Computed values

| Crystal | Space group | System | Theory | V/N [Å³ per atom] | observed |
|---|---|---|---|---|---|
| intermetallic AuCdPb | F-43m | - | r²SCAN | 25.2 | - |
| InAsF<sub>6</sub> | R-3 | - | r²SCAN+rVV10 | 14.4 | - |
| ordered ThTe<sub>0.5</sub>Se<sub>0.5</sub> | P4/mmm | - | r²SCAN | 26.7 | - |
| RaBaCu<sub>4</sub>As<sub>4</sub> (radium barium copper arsenide) | P4/mmm | - | r²SCAN | 21.3 | - |
| intermetallic SrIr<sub>2</sub>Al | R-3m | - | r²SCAN | 18.4 | - |
| hydrophilite (calcium chloride) | - | - | r²SCAN | 28.1 | volume 28.09 Å³/atom (diffraction) |
| Hf<sub>3</sub>Ir<sub>5</sub>B<sub>2</sub> (hafnium iridium boride) | P4/mbm | - | r²SCAN | 14.4 | volume 14.25 Å³/atom (diffraction) |
| SbS<sub>2</sub> | C2/m | - | r²SCAN+rVV10 | 25.2 | - |
| sodium tetrafluoroaluminate (NaAlF<sub>4</sub>) | R-3m | - | r²SCAN | 13.4 | NaAlF4 (Cmcm): volume 11.86 Å³/atom (293 K, diffraction) |
| Ga<sub>3</sub>Si<sub>5</sub>P<sub>2</sub> | Pmma | - | GGA-PBEsol | 20.4 | - |
| indium(I) iodide (InI) | Cmcm | - | r²SCAN+rVV10 | 36.0 | volume 37.35 Å³/atom (diffraction) |
| WOSCl6 | C2 | - | r²SCAN | 26.7 | - |
| intermetallic Ba<sub>2</sub>Bi | R-3m | non-spin-polarized | r²SCAN+rVV10 | 61.6 | - |
| K<sub>2</sub>MnBr<sub>2</sub>F<sub>4</sub> | C2/m | - | r²SCAN+U | 21.3 | - |
| YB3O6 | C2 | - | GGA-PBEsol | 12.2 | - |
| Na<sub>6</sub>SnSb (sodium tin antimonide) | P-6m2 | - | GGA-PBEsol | 29.7 | - |